Calculations on Ga2Cd5Mg [No. 38] with PET-OMat-S (machine-learned potential) (remark: doubtful: it relaxed to a cell whose proportions differ from the given one's by over 8%) yield a formation energy of 0.00 eV per atom.
Calculations on RhIr4Mo5 [No. 123] with r2SCAN meta-GGA yield a formation energy of -0.28 eV per atom.
With DFT (PBEsol), we obtain for RhMnCaP2 [No. 119] a formation energy of -0.97 eV per atom.
Calculations on B2 ScIr [Pm-3m] with rVV10 (remark: doubtful: it includes the strain energy of another functional's geometry) yield a formation energy of -1.05 eV per atom. In the lab, ScIr (Pm-3m) shows a formation enthalpy of -180 kJ/mol (give or take 0.031, by direct synthesis calorimetry).
Calculations on a sheet of TiSn2S6 [P-31m] (1 layer) with DFT-LDA yield a formation energy of -0.75 eV per atom.
Calculations on Pb5SSe3Te [Cm] with DFT-LDA (remark: doubtful: it includes the strain energy of another functional's geometry) yield a formation energy of -0.50 eV per atom.
With DFT (PBEsol), we obtain for CuMg2LiAg4Sc8 [No. 44] a formation energy of -0.15 eV per atom.
With PET-OMAD-S (machine-learned potential), we obtain for Cu2RhMg3 [No. 164] a formation energy of -0.20 eV per atom.
Calculations on ZrRb2Br6 [No. 225] with DFT (PBEsol) yield a formation energy of -1.79 eV per atom.
With r2SCAN meta-GGA, we obtain for In2Ga5P3Sb4 [R3m] a formation energy of -0.28 eV per atom.
Calculations on In2Ga3AsSb4 [Imm2] with DFT (PBEsol) yield a formation energy of -0.10 eV per atom.
Calculations on CuPt2Co2 [No. 44] with SevenNet-0 (machine-learned potential) yield a formation energy of 0.04 eV per atom.
Calculations on Ir4Sb4TeS3 [No. 146] with HSE06 hybrid DFT yield a formation energy of -0.62 eV per atom.
Calculations on MoNi2Si3 [Pmc21] with LAK (remark: doubtful: it includes the strain energy of another functional's geometry) yield a formation energy of -0.32 eV per atom.
With DFT (PBEsol), we obtain for HgPb2O2Cl2 [No. 12] a formation energy of -1.03 eV per atom.
Calculations on ScCl3 [No. 148] with LAK (remark: doubtful: it includes the strain energy of another functional's geometry) yield a formation energy of -2.51 eV per atom. Experimentally, ScCl3 (R-3) has a formation enthalpy of -922 kJ/mol (298 K).
With SCAN+rVV10, we obtain for Cd5SSeTe3 [No. 160] (remark: doubtful: it includes the strain energy of another functional's geometry) a formation energy of -0.52 eV per atom.
Calculations on SrCoNi2 [R-3m] with MACE-MPA-0 (machine-learned potential) yield a formation energy of 0.01 eV per atom.
Calculations on Sc3AgIn2 [P4/mmm] with DFT (PBEsol) yield a formation energy of -0.44 eV per atom.
With r2SCAN+rVV10, we obtain for RuNb2Si2 [No. 127] a formation energy of -0.67 eV per atom.
With PET-MAD-S 1.6 (machine-learned potential), we obtain for Ag5La4Ca [No. 123] a formation energy of -0.27 eV per atom.
With HSE06 hybrid DFT, we obtain for Pd4Te [No. 114] (remark: doubtful: it includes the strain energy of another functional's geometry) a formation energy of -0.40 eV per atom.
Calculations on W2PbK2O8 [No. 166] with vdW-DF (remark: doubtful: it includes the strain energy of another functional's geometry) yield a formation energy of -2.35 eV per atom.
Calculations on Cs3KRb2S6 [Imm2] with MACE-MPA-0 (machine-learned potential) yield a formation energy of -0.93 eV per atom.